{"compound": "C2NbSi", "space_group": "P3m1", "method": "PET-OMat-S (machine-learned potential)", "volume [Å³ per atom]": 12.5}
{"compound": "Co3Cu3Pt2", "space_group": "P-4m2", "method": "DFT (PBE)", "density of states within about 0.2 eV of the Fermi level [states/eV per atom]": 1.094, "spin polarisation near the Fermi level [%]": -65.73, "largest spin moment on one atom [μB]": 1.784}
{"compound": "wurtzite CdTe", "space_group": "P63mc", "measured": "CdTe (F-43m): volume 34.01 Å³/atom (diffraction)", "method": "PET-MAD-S 1.6 (machine-learned potential)", "volume [Å³ per atom]": 35.2}
{"compound": "B11 AgTi", "space_group": "P4/nmm", "measured": "AgTi (P4/mmm): volume 17.17 Å³/atom (diffraction)", "method": "DFT (r2SCAN)", "volume [Å³ per atom]": 17.1}